DFT results

| Compound | Space group | System | Theory | Remark | Result | measured |
|---|---|---|---|---|---|---|
| Al₃Ga₂P₅ | C2 | cadmium at the aluminum position (Cd_Al) (site 2 of 2), substitution level 1/9 | r2SCAN | - | lattice parameter a 12.30 Å; unit-cell edge length b 5.469 Å; cell length c 8.697 Å; average bond length at the dopant site (4 nearest neighbors) 2.523 Å; volumetric strain based on volume per atom 1.367 % | - |
| C₂GaTa₄Zn | P-6m2 | - | r2SCAN | - | lattice parameter a 3.111 Å; cell length c 13.56 Å | - |
| Ag₃NaSe₄Zr | P-43m | - | HSE06 | - | lattice parameter a 6.353 Å; mass per unit volume 4.881 g cm⁻³; mean nearest-neighbour distance 2.641 Å; average nearest-neighbor distance around Se (CN = 5) 2.715 Å | - |
| Al₄Cu₂Ni₃Pt | P3m1 | cadmium at the aluminum position (Cd_Al) (next to 3 Al, 2 Ni and 3 Pt), substitution level 1/16 | r2SCAN | - | lattice parameter a 4.024 Å; cell length c 9.875 Å; average bond length at the dopant site (8 nearest neighbors) 2.711 Å; volumetric strain based on volume per atom 1.100 % | - |
| Cd₃MgO₄ | Cmmm | - | r2SCAN | - | lattice parameter a 6.524 Å; unit-cell edge length b 9.219 Å; cell length c 3.245 Å | - |
| Cd₂Te₃Zn | Cc | - | r2SCAN | - | lattice parameter a 7.839 Å; unit-cell edge length b 13.62 Å; cell length c 7.818 Å | - |
| Ba₂O₆RuTi | Cmmm | cesium at the barium position (Cs_Ba), substitution level 1/6 | r2SCAN | - | lattice parameter a 5.670 Å; unit-cell edge length b 5.674 Å; cell length c 8.007 Å; average bond length at the dopant site (12 nearest neighbors) 2.896 Å; volumetric strain based on volume per atom 0.564 % | - |
| 4Hb-tantalum diselenide | P6₃/mmc | - | r²SCAN+D3(BJ) | - | lattice parameter a 3.467 Å; cell length c 25.18 Å | a = 3.46, c = 25.18 Å (diffraction) |
| 2H-molybdenum disulphide | P6₃/mmc | germanium at the molybdenum position (Ge_Mo), substitution level 1/8 | r²SCAN+rVV10 | - | lattice parameter a 3.222 Å; cell length c 12.27 Å; average bond length at the dopant site (6 nearest neighbors) 2.424 Å; volumetric strain based on volume per atom 1.743 % | - |
| Na₂Se₄TaV | P-6m2 | - | r2SCAN | - | lattice parameter a 3.507 Å; cell length c 14.75 Å | - |
| D03 trimanganese silicide | - | nickel at the silicon position (Ni_Si), substitution level 1/8 | r2SCAN | doubtful: the cells may be in different spin or electronic states, so their differences needn't come from the stated change | lattice parameter a 5.802 Å; average bond length at the dopant site (8 nearest neighbors) 2.494 Å; volumetric strain based on volume per atom 13.05 % | - |
| B₄Ir₅La₂ | Fmmm | ruthenium at the iridium position (Ru_Ir) (site 2 of 3), substitution level 1/15 | r2SCAN | - | lattice parameter a 5.564 Å; unit-cell edge length b 10.05 Å; cell length c 11.38 Å; average bond length at the dopant site (4 nearest neighbors) 2.188 Å; volumetric strain based on volume per atom -0.065 % | - |
| Hg4SSe3 | P3m1 | As substituting for S, 1 in 4 | r2SCAN | - | lattice parameter a 4.325 Å; cell length c 14.28 Å; average bond length at the dopant site (4 nearest neighbors) 2.560 Å; volumetric strain based on volume per atom 0.302 % | - |
| Cd₂Mg₂S₃Te | R3m | - | HSE06 | - | lattice parameter a 4.214 Å; cell length c 41.50 Å; mass per unit volume 3.881 g cm⁻³; mean nearest-neighbour distance 2.537 Å; shortest interatomic distance 2.445 Å | - |
| RhSc₃ | Pnma | - | r2SCAN | - | lattice parameter a 6.638 Å; unit-cell edge length b 8.468 Å; cell length c 6.069 Å; mass per unit volume 4.629 g cm⁻³; mean nearest-neighbour distance 2.611 Å; shortest interatomic distance 2.578 Å | - |
| Ta2VN3 | P-6m2 | - | PBEsol | - | lattice parameter a 2.873 Å; cell length c 8.369 Å | - |